First-principles data

Calculations on In<sub>7</sub>GaAs<sub>4</sub>Bi<sub>4</sub> [No. 6] with r2SCAN yield a unit-cell parameter a of 7.806 Å, a cell parameter along the b axis of 4.504 Å, a unit cell dimension c of 15.02 Å, a ρ<sub>calc</sub> of 6.415 g/cc, an avg. NN distance r<sub>NN</sub> of 2.700 Å and a lattice angle β of the conventional cell of 100.0 degrees. Calculations on ordered Ta<sub>0.25</sub>Nb<sub>0.75</sub>S<sub>2</sub> [No. 44] (pressurized to 3 GPa) with r²SCAN+D3(BJ) yield a unit-cell parameter a of 3.297 Å, a cell parameter along the b axis of 22.99 Å, a unit cell dimension c of 5.721 Å, a ρ<sub>calc</sub> of 5.485 g/cc and an avg. NN distance r<sub>NN</sub> of 2.451 Å. With r2SCAN, we obtain for IrFeV<sub>4</sub>Ta<sub>2</sub> [No. 6] (+1% strain applied along the [010] axis) a unit-cell parameter a of 4.837 Å, a cell parameter along the b axis of 4.853 Å, a unit cell dimension c of 4.863 Å, a ρ<sub>calc</sub> of 11.84 g/cc, an avg. NN distance r<sub>NN</sub> of 2.464 Å and a shortest Ir–neighbor distance in the first coordination shell of 2.678 Å. Calculations on C<sub>4</sub>H<sub>5</sub>IN<sub>2</sub>O [No. 2] (pressurized to 4 GPa) with r²SCAN+D3(BJ) yield a unit-cell parameter a of 6.231 Å, a cell parameter along the b axis of 7.038 Å, a unit cell dimension c of 6.759 Å, a ρ<sub>calc</sub> of 2.917 g/cc, an avg. NN distance r<sub>NN</sub> of 1.239 Å and a shortest I–neighbor distance in the first coordination shell of 2.038 Å. Experiment gives C4H5IN2O (P-1) a = 6.526, b = 7.349, c = 7.64 Å (single crystal, 293 K, single-crystal diffraction, on the paper's own axes). Calculations on C<sub>10</sub>O<sub>10</sub>Tc<sub>2</sub> [No. 15] with r²SCAN+rVV10 yield a unit-cell parameter a of 17.36 Å, a cell parameter along the b axis of 6.809 Å, a unit cell dimension c of 14.19 Å, a ρ<sub>calc</sub> of 2.326 g/cc, an avg. NN distance r<sub>NN</sub> of 1.214 Å and a lattice angle β of the conventional cell of 125.9 degrees. Calculations on Sn4Zn2S3Se3 [C2/m] (at 3 GPa) with r2SCAN yield a unit-cell parameter a of 20.65 Å, a cell parameter along the b axis of 3.929 Å, a unit cell dimension c of 6.912 Å, a ρ<sub>calc</sub> of 5.888 g/cc, an avg. NN distance r<sub>NN</sub> of 2.726 Å and a shortest S–neighbor distance in the first coordination shell of 2.528 Å. With r2SCAN, we obtain for Co<sub>2</sub>KS<sub>2</sub> [No. 139] a unit-cell parameter a of 3.672 Å, a unit cell dimension c of 13.69 Å, a ρ<sub>calc</sub> of 3.979 g/cc and an avg. NN distance r<sub>NN</sub> of 2.517 Å. Experimentally, Co2KS2 (I4/mmm) has a = 3.729 Å (powder, Rietveld refinement). With rev-vdW-DF2, we obtain for SbH3 [Ama2] (remark: doubtful) a unit-cell parameter a of 7.191 Å and a cell parameter along the b axis of 7.460 Å. Calculations on zirconium trisulfide [No. 63] with HSE06+D3 yield a unit-cell parameter a of 5.120 Å, a cell parameter along the b axis of 18.53 Å, a unit cell dimension c of 3.621 Å, a ρ<sub>calc</sub> of 3.624 g/cc, an avg. NN distance r<sub>NN</sub> of 2.322 Å and a shortest Zr–neighbor distance in the first coordination shell of 2.595 Å. In experiments on ZrS3 (P21/m), the density is 3.82 g/cm³. Calculations on Zn<sub>6</sub>HgTe<sub>7</sub> [No. 160] with HSE06 yield a unit-cell parameter a of 4.383 Å, a unit cell dimension c of 75.30 Å, a ρ<sub>calc</sub> of 5.909 g/cc and an avg. NN distance r<sub>NN</sub> of 2.670 Å. Calculations on Cd3CaO4 [Cmmm] with r2SCAN yield a unit-cell parameter a of 6.675 Å, a cell parameter along the b axis of 9.470 Å, a unit cell dimension c of 3.371 Å, a ρ<sub>calc</sub> of 6.878 g/cc and an avg. NN distance r<sub>NN</sub> of 2.364 Å. With r²SCAN+D3(BJ), we obtain for C<sub>18</sub>H<sub>18</sub>Br<sub>2</sub>N<sub>2</sub>O<sub>2</sub> [No. 2] (pressurized to 2 GPa) a unit-cell parameter a of 4.858 Å, a cell parameter along the b axis of 8.168 Å, a unit cell dimension c of 9.825 Å, a ρ<sub>calc</sub> of 2.003 g/cc, an avg. NN distance r<sub>NN</sub> of 1.160 Å and a shortest Br–neighbor distance in the first coordination shell of 1.896 Å. As measured, C18H18Br2N2O2 (P-1) has a = 4.946, b = 8.66, c = 10.729 Å (single crystal, 296 K, single-crystal X-ray diffraction, on the paper's own axes). Calculations on H<sub>8</sub>TiN<sub>2</sub>F<sub>6</sub> [No. 164] with HSE06+D3 yield a unit-cell parameter a of 5.935 Å, a unit cell dimension c of 4.656 Å, a ρ<sub>calc</sub> of 2.314 g/cc and an avg. NN distance r<sub>NN</sub> of 1.370 Å. Measurements on it find a = 5.92, c = 4.702 Å (diffraction). Calculations on an ultrathin sheet of BiSbTe<sub>3</sub> (uniaxial strain ε<sub>xx</sub> = +2%, x ∥ shortest lattice vector) with PBEsol yield a unit-cell parameter a of 4.366 Å, a cell parameter along the b axis of 7.386 Å, an avg. NN distance r<sub>NN</sub> of 3.012 Å, a separation of the outermost nuclei along the surface normal of 7.378 Å, a shortest Te–neighbor distance in the first coordination shell of 2.924 Å and a d<sub>max</sub> from Te to its first coordination shell of 3.202 Å. Calculations on ordered Rb<sub>0.8</sub>K<sub>0.2</sub>I [No. 71] with PBEsol yield a unit-cell parameter a of 5.118 Å, a cell parameter along the b axis of 7.251 Å, a unit cell dimension c of 25.62 Å, a ρ<sub>calc</sub> of 3.547 g/cc and an avg. NN distance r<sub>NN</sub> of 3.597 Å. With r2SCAN, we obtain for W3Pd2 [I4/mmm] (+2% biaxial strain in the (110) plane) a unit-cell parameter a of 2.680 Å, a unit cell dimension c of 21.45 Å, a ρ<sub>calc</sub> of 16.50 g/cc, an avg. NN distance r<sub>NN</sub> of 2.680 Å, a shortest Pd–neighbor distance in the first coordination shell of 2.680 Å and a d<sub>max</sub> from Pd to its first coordination shell of 2.894 Å. Calculations on germanium(IV) sulfide [No. 122] with HSE06 yield a unit-cell parameter a of 5.732 Å, a unit cell dimension c of 9.013 Å, a ρ<sub>calc</sub> of 3.068 g/cc, an avg. NN distance r<sub>NN</sub> of 2.226 Å, a shortest Ge–neighbor distance in the first coordination shell of 2.226 Å and a d<sub>max</sub> from Ge to its first coordination shell of 2.226 Å. In experiments on GeS2 (I-42d), a = 5.48, c = 9.14 Å (II). In experiments on GeS2 (phase not stated), the density is 2.9 g/cm³. With PBEsol, we obtain for F1 O4 Rb1 S1 [P$\bar{1}$] a unit-cell parameter a of 5.479 Å, a cell parameter along the b axis of 5.660 Å, a unit cell dimension c of 7.587 Å, a ρ<sub>calc</sub> of 3.038 g/cc and an avg. NN distance r<sub>NN</sub> of 1.671 Å. Calculations on MoW<sub>2</sub>SiC<sub>4</sub> [No. 156] (-2% biaxial strain parallel to (0001)) with r2SCAN yield a unit-cell parameter a of 3.054 Å, a unit cell dimension c of 23.32 Å, a ρ<sub>calc</sub> of 9.516 g/cc, an avg. NN distance r<sub>NN</sub> of 1.957 Å, a shortest Si–neighbor distance in the first coordination shell of 1.856 Å and a d<sub>max</sub> from Si to its first coordination shell of 1.935 Å. Calculations on Ti<sub>2</sub>Hf<sub>3</sub>Se<sub>9</sub>Te [No. 156] (pressurized to 4.5 GPa) with rev-vdW-DF2 yield a unit-cell parameter a of 3.593 Å, a unit cell dimension c of 29.25 Å, a ρ<sub>calc</sub> of 7.460 g/cc, an avg. NN distance r<sub>NN</sub> of 2.610 Å, a shortest Ti–neighbor distance in the first coordination shell of 2.519 Å and a d<sub>max</sub> from Ti to its first coordination shell of 2.757 Å. With HSE06, we obtain for Ir<sub>5</sub>Ta<sub>4</sub>P<sub>5</sub> [No. 82] a unit-cell parameter a of 9.171 Å, a unit cell dimension c of 5.877 Å, a ρ<sub>calc</sub> of 12.36 g/cc, an avg. NN distance r<sub>NN</sub> of 2.477 Å, a shortest P–neighbor distance in the first coordination shell of 2.456 Å and a d<sub>max</sub> from P to its first coordination shell of 2.988 Å. With r²SCAN+D3(BJ), we obtain for Bi2Te3-type diindium tritelluride [No. 166] (pressurized to 1 GPa) a unit-cell parameter a of 4.246 Å, a unit cell dimension c of 28.81 Å, a ρ<sub>calc</sub> of 6.781 g/cc, an avg. NN distance r<sub>NN</sub> of 2.920 Å, a shortest In–neighbor distance in the first coordination shell of 2.870 Å and a d<sub>max</sub> from In to its first coordination shell of 3.121 Å. Experimentally, In2Te3 (F-43m) at ambient pressure has a density of 5.8 g/cm³. Experimentally, In2Te3 (tetradymite type, R-3m) has a = 4.27, c = 29.65 Å (high-pressure phase). With r²SCAN+rVV10, we obtain for NiSbSe4 [C2/m] (at 0.5 GPa) a unit-cell parameter a of 11.60 Å, a cell parameter along the b axis of 3.677 Å, a unit cell dimension c of 6.324 Å, a ρ<sub>calc</sub> of 6.218 g/cc, an avg. NN distance r<sub>NN</sub> of 2.470 Å and a shortest Se–neighbor distance in the first coordination shell of 2.413 Å. Calculations on Ru<sub>3</sub>Mg<sub>2</sub>O<sub>8</sub> [No. 12] with PBEsol (remark: doubtful) yield a unit-cell parameter a of 10.69 Å, a unit cell dimension c of 4.962 Å and a lattice angle β of the conventional cell of 109.3 degrees.